orthorhombic Pb2InVO6 (space group Pmm2, no. 25); HSE06; computed Eg^dir: 2.361 eV
WZrSe4, freestanding sheet; GFN1-xTB (tight binding); computed Eg^dir: 0.292 eV
hexagonal cadmium telluride; PBE0; computed Eg^dir: 2.015 eV; vs lab value: CdTe (P63mc): band gap 1.47 eV (film, UV-Vis absorption)
In2Ga2Se3Te, freestanding sheet, +3% biaxial strain in its plane; r2SCAN; computed Eg^dir: 1.516 eV
tetragonal Pb3HfSn2O9 (space group P4/mmm, no. 123); HSE06@PBE; computed Eg^dir: 3.736 eV
orthorhombic SnGeSe2 (space group Cmc21, no. 36); GLLB-SC; computed Eg^dir: 0.448 eV
tetragonal Sn2ZrTiO6 (space group P4mm, no. 99); PBE0; computed Eg^dir: 3.766 eV
SnSb2Se2Te2, sheet; rSCAN; computed Eg^dir: 0.606 eV
beta-cuprous chloride; HSE06; computed Eg^dir: 2.371 eV; vs lab value: CuCl (F-43m): band gap 3.4 eV (0 K)
monoclinic Cd4S2SeTe (space group Pm, no. 6), at 0.5 GPa; PBEsol; computed Eg^dir: 0.225 eV
MoSSe, freestanding sheet; HSE06@PBE; computed Eg^dir: 2.345 eV
α-germanium monotelluride, -0.8% biaxial strain in the (11-20) plane; HSE06@PBE; computed Eg^dir: 0.693 eV